DFT-r2SCAN run on D022 titanium trialuminide (I4/mmm, #139) finished: electrical resistivity at 300 K = 10 μΩ cm [expt.: TiAl3 (I4/mmm): resistivity 20 μΩ cm (film, approximate value)]
DFT-r2SCAN run on Ti2SnC MAX phase (P63/mmc) finished: electrical resistivity at 300 K = 14 μΩ cm
DFT-PBEsol run on B1 scandium antimonide, +1% biaxial strain parallel to (110) finished: electrical resistivity at 300 K = 16 μΩ cm
DFT-PBEsol run on hcp titanium finished: electrical resistivity at 300 K = 50 μΩ cm [expt.: resistivity 39 μΩ cm (polycrystal, 273 K, handbook value)]
DFT-PBEsol run on B32 LiZn finished: electrical resistivity at 300 K = 7 μΩ cm
DFT-PBEsol run on Ta3W3Al2 intermetallic (R32, #155) (remark: doubtful) finished: electrical resistivity at 300 K = 127 μΩ cm
DFT-PBEsol run on rutile-type iridium oxide, +1.6% biaxial strain parallel to (001) finished: electrical resistivity at 300 K = 9 μΩ cm [expt.: unstrained IrO2 (P42/mnm): resistivity 50 μΩ cm (300 K)]
DFT-PBEsol run on Ta2RuCu intermetallic (I4/mmm, #139) finished: electrical resistivity at 300 K = 27 μΩ cm
DFT-r2SCAN run on B2 ScCu finished: electrical resistivity at 300 K = 23 μΩ cm
DFT-r2SCAN run on zirconium tantalum carbide ZrTaC2 (P4/mmm, #123) finished: electrical resistivity at 300 K = 21 μΩ cm
DFT-r2SCAN run on sodium aluminum silicide NaAlSi (P4/nmm, #129) (remark: doubtful) finished: electrical resistivity at 300 K = 149 μΩ cm [expt.: resistivity 19700 μΩ cm (tetragonal anti-PbFCl type, along c, 300 K, electrical transport)]
DFT-PBEsol run on Ti2TaAl5 intermetallic (P4/mmm, #123) finished: electrical resistivity at 300 K = 21 μΩ cm
DFT-r2SCAN run on L12 YPt3 finished: electrical resistivity at 300 K = 14 μΩ cm
DFT-PBEsol run on ditantalum silicide (I4/mcm, #140), pressurized to 8 GPa finished: electrical resistivity at 300 K = 34 μΩ cm [expt.: Ta2Si (I4/mcm) at ambient pressure: resistivity 124 μΩ cm (293 K)]
DFT-PBEsol run on Ni3Cu3Sn2 intermetallic (P-6m2, #187) finished: electrical resistivity at 300 K = 10 μΩ cm
DFT-PBEsol run on D022 niobium trialuminide, pressurized to 5 GPa (remark: doubtful) finished: electrical resistivity at 300 K = 18 μΩ cm
DFT-r2SCAN run on ZrNbCN (P3m1, #156), at the lattice parameters of VNbCN finished: electrical resistivity at 300 K = 13 μΩ cm
DFT-PBEsol run on AgIn (P-6m2) finished: electrical resistivity at 300 K = 11 μΩ cm
DFT-r2SCAN run on hafnium tantalum carbide HfTaC2 (P4/mmm, #123), (1+1) SL finished: electrical resistivity at 300 K = 18 μΩ cm
DFT-r2SCAN run on sudburyite (palladium antimonide) (P6_3/mmc, #194), +3% biaxial strain parallel to (0001) finished: electrical resistivity at 300 K = 19 μΩ cm
DFT-r2SCAN run on hexagonal niobium diboride finished: electrical resistivity at 300 K = 10 μΩ cm [expt.: resistivity 32 μΩ cm (hexagonal)]
DFT-r2SCAN run on bcc potassium, -2% strain applied along the [110] axis finished: electrical resistivity at 300 K = 4 μΩ cm [expt.: unstrained K (Im-3m): resistivity 6.29 μΩ cm (273 K, electrical conductivity)]
DFT-PBEsol run on C54 titanium disilicide, pressurized to 4 GPa finished: electrical resistivity at 300 K = 10 μΩ cm [expt.: TiSi2 (Fddd) at ambient pressure: resistivity 15 μΩ cm (bulk)]
DFT-r2SCAN run on IrCu intermetallic (P-6m2, #187) finished: electrical resistivity at 300 K = 23 μΩ cm
DFT-r2SCAN run on bcc molybdenum finished: electrical resistivity at 300 K = 5 μΩ cm [expt.: resistivity 5.4 μΩ cm (bcc, ideal (bulk) value)]
DFT-r2SCAN run on B2 CoGa finished: electrical resistivity at 300 K = 7 μΩ cm
DFT-PBEsol run on PtCuAl3 intermetallic (P3m1, #156), at the lattice parameters of CoCuAl3 finished: electrical resistivity at 300 K = 7 μΩ cm
DFT-PBEsol run on 4H-silver, pressurized to 5 GPa finished: electrical resistivity at 300 K = 2 μΩ cm [expt.: Ag (fcc, Fm-3m) at ambient pressure: resistivity 1.62 μΩ cm (293 K)]
DFT-PBEsol run on CrB-type niobium monoboride (Cmcm, #63) finished: electrical resistivity at 300 K = 9 μΩ cm [expt.: resistivity 64.5 μΩ cm (293 K, compiled value from a 1956 measurement)]
DFT-r2SCAN run on TiW3 intermetallic (P4/mmm, #123) finished: electrical resistivity at 300 K = 7 μΩ cm
DFT-PBEsol run on B1 titanium carbide, -1.5% strain applied along the [111] axis finished: electrical resistivity at 300 K = 12 μΩ cm [expt.: unstrained TiC (cubic (A1), Fm-3m): resistivity 68 μΩ cm]
DFT-PBEsol run on cubic zirconium carbide, under biaxial strain of +2.25% in the (001) plane, other dimensions fixed finished: electrical resistivity at 300 K = 20 μΩ cm [expt.: unstrained ZrC (Fm-3m): resistivity 63.4 μΩ cm (293 K)]